Computed values

HfW4NbC6 (space group P3m1, trigonal) was studied in PET-MAD-S 1.6 (machine-learned potential), where its atomic volume equals 11 Å³/atom.
NbSiCSn (space group P3m1, trigonal) was studied in PET-MAD-S 1.6 (machine-learned potential), where its atomic volume equals 18 Å³/atom.
Within Stillinger-Weber (force field), Zn2SSe (space group F-43m, cubic) is found to have an atomic volume of 21 Å³/atom.
Within r2SCAN, Si2CGe (space group I-42d) is found to have an atomic volume of 15 Å³/atom.
Within PBE, GaInAsN (space group R3m) is found to have an atomic volume of 20 Å³/atom.
Within LAK, GaAlSb2 (space group R3m, rhombohedral) is found to have an atomic volume of 31 Å³/atom.
Within Stillinger-Weber (force field), Cd2SSe (space group P3m1) (+1.5% biaxial strain in the (11-20) plane) is found to have an atomic volume of 27 Å³/atom.
Within PET-MAD-S 1.6 (machine-learned potential), Pb2Sn2S3Se (space group R3m, rhombohedral) is found to have an atomic volume of 26 Å³/atom.
Within PBE, YFeB4 (space group Pbam, orthorhombic) is found to have an atomic volume of 9 Å³/atom.
Within LDA, MnFe3 (space group C2/m) (remark: doubtful) is found to have an atomic volume of 10 Å³/atom.
Within PET-OMAD-S (machine-learned potential), AgInGa2C2 (space group P-3m1, trigonal) (under an applied pressure of 3 GPa) is found to have an atomic volume of 15 Å³/atom.
In the lab, CuO (C2/c) shows a volume of 10.13 Å³/atom (diffraction). Within LDA, CuO (copper monoxide) (space group P42/mmc, tetragonal) is found to have an atomic volume of 10 Å³/atom.
Within PET-OMat-S (machine-learned potential), Pb5C3Ge2 (space group Imm2, orthorhombic) is found to have an atomic volume of 24 Å³/atom.
Measurements on unstrained NiSc (Pm-3m) find a volume of 15.94 Å³/atom (diffraction). NiSc (space group Pm-3m, cubic) (biaxial ε∥ = +1.5%, (001) plane) was studied in r2SCAN, where its atomic volume equals 16 Å³/atom.
Within PBEsol, TiTa2W2C5 (space group Imm2, orthorhombic) is found to have an atomic volume of 10 Å³/atom.
Measurements on Ta (Im-3m) find a volume of 18.01 Å³/atom (diffraction). Ta (space group Im-3m) was studied in SCAN, where its atomic volume equals 18 Å³/atom.
Ba2Bi2O5 (space group P21/c, monoclinic) was studied in PBE, where its atomic volume equals 20 Å³/atom.
As measured, LiGaSe2 (Pna21) has a volume of 22.98 Å³/atom (diffraction). LiGaSe2 (space group R3m) was studied in PBEsol, where its atomic volume equals 23 Å³/atom.
As2TaNb3Ge4Sb2 (space group I4mm) was studied in WC, where its atomic volume equals 18 Å³/atom.
Measurements on VC (Fm-3m) find a volume of 9.14 Å³/atom (diffraction). Within LDA, B1 vanadium(IV) carbide is found to have an atomic volume of 9 Å³/atom.
When HfN (Fm-3m) at ambient pressure is measured, the volume is 11.53 Å³/atom (diffraction). HfN (hafnium(III) nitride) (space group P63/mmc, hexagonal) (under an applied pressure of 15 GPa) was studied in PBEsol, where its atomic volume equals 11 Å³/atom.
Within PBE, Tl4ClBr3 (space group Cmmm) is found to have an atomic volume of 32 Å³/atom.
Within PBEsol, Sc2GaAlO6 (space group P-6m2, hexagonal) (biaxial ε∥ = -0.75%, (10-10) plane) is found to have an atomic volume of 11 Å³/atom.
Within PBE, BaSrCoNiO5 (space group Pmmm, orthorhombic) is found to have an atomic volume of 13 Å³/atom.